Computed values

Ge1 Hf1 O4 [No. 14] by SCAN => hole effective mass m$_h$* harmonically averaged over directions 1.818 m0
B2 KCl [No. 221] by DFT-PBEsol => volume per atom 25.9 Å^3/atom; vs experimental value: KCl (Fm-3m): volume = 31.08 Å³/atom (298 K, diffraction)
tetragonal ZrAl$_3$, neutral Zr monovacancy (V$_{\mathrm{Zr}}$), zirconium-rich, 32 atoms/cell by DFT-PBEsol => defect formation energy 2.94 eV
C1 Ge1 Si2 [No. 156] by DFT-PBE (remark: doubtful) => mean density of states in a window of roughly ±0.4 eV centred on E$_F$ 0.136 states/eV per atom
(100)-oriented rutile VO$_2$ surface [No. 136], film 4.5 angstroms in thickness by DFT-PBEsol => mean density of states in a window of roughly ±0.2 eV centred on E$_F$ 0.391 states/eV per atom, spin polarization near E$_F$ 97.07 %, highest spin moment of any atom 0.757 μ_B
Ag1 Li2 P1 [No. 194], Li-site Cd (Cd$_{\mathrm{Li}}$), doped with 25% cadmium by SCAN => mean density of states in a window of roughly ±0.4 eV centred on E$_F$ 0.191 states/eV per atom
Ba2 O6 Ti1 Zr1 [No. 123] by PBE+U => volume per atom 14.3 Å^3/atom
Mo1 S4 Ta1 [No. 187] by DFT-r2SCAN => mean density of states in a window of roughly ±0.4 eV centred on E$_F$ 0.316 states/eV per atom
Al1 Ga1 Mg1 O4 [No. 74], Mg-site Zn (Zn$_{\mathrm{Mg}}$), 1/4 substitution by DFT-PBE (remark: doubtful: it includes the strain energy of another functional's geometry) => substitution energy 2.31 eV
Cd3 Se1 Te2 [No. 6], neutral Cd monovacancy (V$_{\mathrm{Cd}}$) (site 6 of 6), relative to the pure elements, supercell of 24 atoms by RPBE (remark: doubtful: it includes the strain energy of another functional's geometry) => defect formation energy 2.06 eV
WMoSi2C4 [P3m1], neutral C vacancy (next to 3 Mo and 1 Si), 32-atom cell by DFT (LDA) => mean density of states in a window of roughly ±0.4 eV centred on E$_F$ 0.322 states/eV per atom
Cu4Zn2HfTiSe8 [C2] by PET-MAD-S 1.6 (machine-learned potential) => volume per atom 22.4 Å^3/atom
tetradymite-type Sb$_2$SeTe$_2$, two-dimensional (2D) nanosheet, 1-layer by DFT-HSE06 => calculated band gap 0.98 eV; vs experimental value: bulk Sb2SeTe2 (R-3m): band gap = 0.34 eV (296 K, optical transmission)
Al3 B2 Ga1 N6 [No. 8], neutral antisite Ga on the Al sublattice (Ga$_{\mathrm{Al}}$) (site 1 of 3), relative to the pure elements, supercell of 36 atoms by SevenNet-l3i5 (machine-learned potential) => defect formation energy 1.86 eV
C1 N3 Zr6 [No. 146], neutral N monovacancy (V$_{\mathrm{N}}$) (site 2 of 3), 30-atom supercell by DFT-PBE => mean density of states in a window of roughly ±0.4 eV centred on E$_F$ 0.609 states/eV per atom
(11-20)-oriented As1 Ge1 P1 Zn1 surface [No. 160], film 7.8 angstroms in thickness by DFT-PBEsol => nearest-neighbor distance averaged over all atoms 2.312 Å, film thickness t from the outermost nuclear positions 6.549 Å, minimum atomic pair distance r$_{min}$ 2.214 Å
(11-20)-oriented Cs2 O1 surface [No. 166], film 8.5 angstroms in thickness by HSE06@PBE => calculated band gap 1.86 eV; vs experimental value: Cs2 O1 (R-3m): band gap = 2.0 eV (n-type)
(001)-oriented B1 AlN surface, film 10.1 angstroms in thickness by DFT-HSE06 => E$_{vac}$ − E$_{VBM}$ 5.58 eV; vs experimental value: AlN (P63mc): ionisation energy = 9.5 eV (air-exposed epitaxial film, unchanged after sputter and anneal, synchrotron ARUPS)
Sn2S3Se [Pmc21], sheet, 1 layer by HSE06@PBE => calculated direct gap E$_g$,dir 1.855 eV
Ti, (0001)-cut slab, thickness ≈ 9 Å, Ta substituted for the outermost Ti by WC => mean density of states in a window of roughly ±0.2 eV centred on E$_F$ 1.736 states/eV per atom
N2 V1 W1 [No. 25], W-site Sn (Sn$_{\mathrm{W}}$), doped with 25% tin by DFT-PBE (remark: doubtful: the average over energy may be far from the value at the Fermi level itself, and can even change the other way) => mean density of states in a window of roughly ±0.4 eV centred on E$_F$ 0.414 states/eV per atom
(100)-oriented Si2 Ti1 Zr1 surface [No. 31], film 5.6 angstroms in thickness by DFT-PBEsol => surface energy σ 2.07 J/m^2
Ni3RuAl4 [Im-3m] by PET-OMat-S (machine-learned potential) => shear modulus (VRH average) 79.44 GPa, Young's modulus (Voigt–Reuss–Hill average) 206.4 GPa, highest phonon frequency at q = 0 for the cell used in the calculation 389.4 cm⁻¹, alloy formation enthalpy from the Pm-3m parent compounds RuAl and NiAl -27.66 meV per atom, Voigt-Reuss-Hill Poisson ratio ν$_{VRH}$ 0.299, polycrystalline longitudinal elastic wave velocity v$_l$ 6.570 km s⁻¹
(100)-oriented Ag1 Cu1 Zr4 surface [No. 12], film 22.7 angstroms in thickness by DFT (LDA) => work function φ 4.14 eV
Nb1 Se4 Te4 W3, two-dimensional (2D) nanosheet by DFT-r2SCAN => mean density of states in a window of roughly ±0.4 eV centred on E$_F$ 0.527 states/eV per atom
Al3 C3 In1 [No. 187], C-site N (N$_{\mathrm{C}}$) (4-fold site), doped with 8.33% nitrogen by DFT-PBEsol => a-axis lattice constant 3.385 Å, unit-cell parameter c 9.439 Å, doped-site bond distance d$_{avg}$, averaged over the 4 nearest neighbours 2.028 Å, change in average atomic volume -1.008 %
SnPtS4 [P2/m], sheet, 1 layer by SevenNet-l3i5+D3(BJ) (machine-learned potential) => E$_{form}$ -0.38 eV per atom
Mo1 S6 Ti1 W1 [No. 8], two-dimensional (2D) nanosheet, N = 2 layers by PBE+D3(BJ) (remark: doubtful) => E$_{vac}$ − E$_{VBM}$ 6.00 eV
(10-10)-oriented Mo1 N2 Ta1 surface [No. 164], film 5.0 angstroms in thickness by DFT-PBEsol => surface energy σ 2.20 J/m^2
Ga1 In1 S1 Se1 [No. 8], two-dimensional (2D) nanosheet, N = 2 layers by r²SCAN+D3(BJ) => E$_{vac}$ − E$_{CBM}$ 4.20 eV
C2 Ca1 Cd1 O6 [No. 148] by B3LYP => calculated band gap 5.84 eV
(100)-oriented Mg5 O6 Zn1 surface [No. 12], film 6.4 angstroms in thickness by DFT-PBEsol => E$_{vac}$ − E$_{VBM}$ 5.20 eV